Computed values

1. Zn3S2Se (P3m1), at 6 GPa: PW91 electron effective mass 0.16 m_e
2. Sn3S4Se2 (P-3m1, #164), -1.5% biaxial strain parallel to (0001): PBE+D3(BJ) electron effective mass 0.35 m_e
3. Ga2AlN3 (Cmc21): DFT (PBEsol) electron effective mass 0.23 m_e
4. TiSO5 (Pnma, #62), (001) in-plane biaxial strain of +1.6%, no out-of-plane cell relaxation: r2SCAN meta-GGA (remark: doubtful) electron effective mass 1.17 m_e
5. wurtzite ZnSe (P63mc, #186), -1.5% biaxial strain parallel to (0001): GLLB-SC electron effective mass 0.12 m_e [expt.: unstrained ZnSe (F-43m): electron mass = 0.13 m_e]
6. Ga2AlP2As (P3m1, #156): LAK electron effective mass 0.42 m_e
7. Cs3Rb2Br2I3 (I4/mmm): DFT (PBE) electron effective mass 0.35 m_e
8. GaB5N6 (P-62m, #189): DFT-LDA electron effective mass 0.96 m_e
9. YTaO4 (P-4m2, #115): DFT (PBEsol) (remark: doubtful) electron effective mass 0.65 m_e
10. ordered Sn1.5Ge1.5N4 (Pm, #6), +1.5% biaxial strain parallel to (001): DFT (PBEsol) electron effective mass 0.15 m_e
11. Hf2ZrS6, sheet: DFT (PBE) (remark: doubtful) electron effective mass 0.45 m_e
12. ordered AlSb0.25As0.75 (Pmm2, #25): DFT (PBEsol) electron effective mass 0.20 m_e
13. MgZnSc4O8 (F-43m, #216), under uniaxial strain of +1.2% in the [001] direction: rev-vdW-DF2 electron effective mass 0.55 m_e
14. SnGeHf2O6, 2D form, strained +1.5% along both in-plane axes: SCAN electron effective mass 1.07 m_e
15. HfGeSi2O8 (C2, #5): DFT (PBEsol) electron effective mass 0.62 m_e
16. Cu2InAlO4 (C2/m, #12): mBJ electron effective mass 0.59 m_e
17. CsNaPb2I6 (P4/mmm, #123): DFT (PBEsol) electron effective mass 0.16 m_e
18. SrLaGaO4 (I4mm), -1% uniaxial strain along [110]: WC electron effective mass 0.70 m_e
19. AgCuBr2 (R3m, #160), under uniaxial strain of +0.75% in the [0001] direction: revPBE electron effective mass 0.21 m_e
20. W2Mo2Se3Te5 (P3m1, #156), -1.6% biaxial strain parallel to (0001): rev-vdW-DF2 electron effective mass 0.73 m_e
21. InGaZnO4 (R3m, #160): r2SCAN meta-GGA electron effective mass 0.22 m_e [expt.: InGaZnO4 (amorphous): electron mass = 0.34 m_e]
22. PbCdS2 (R-3m, #166): DFT (PBE) electron effective mass 0.23 m_e
23. ordered Ga1.5Al0.5O3 (Cm, #8): DFT (PBE) electron effective mass 0.26 m_e
24. TlAlZr2O6 (Amm2, #38): DFT (PBEsol) electron effective mass 0.82 m_e
25. Sc5InAlN7 (Cm, #8), (001) in-plane biaxial strain of -2.4%, no out-of-plane cell relaxation: DFT (PBEsol) electron effective mass 0.42 m_e
26. BaNCTeCl (P21/m), +1.2% biaxial strain in the (100) plane: mBJ electron effective mass 2.07 m_e
27. BaSrHf2O6 (Imm2): DFT (PBEsol) electron effective mass 0.55 m_e
28. BaSrTi2O6 (I4mm), +2% uniaxial strain along [100], other dimensions held: DFT (PBE) electron effective mass 0.59 m_e
29. Sc2In2GaN5 (R3m, #160), +3% uniaxial deformation along [0001], cell otherwise fixed: DFT (PBEsol) electron effective mass 0.33 m_e
30. B6N5P (R3, #146): DFT (PBE) electron effective mass 0.41 m_e
31. anti-Ruddlesden-Popper Sr4P2O (I4/mmm, #139), +1.5% biaxial strain parallel to (001): DFT (PBE) electron effective mass 0.30 m_e
32. Cs2CdSe2O6 (R-3m, #166), -0.75% biaxial strain parallel to (10-10): DFT-LDA electron effective mass 0.62 m_e